How well do first-principles methods describe Ce5C2Br9 (Pnma)?

Volume: measured: 28.31 Å³/atom (293 K, diffraction) | calculated: r²SCAN+U 29.25 Å³/atom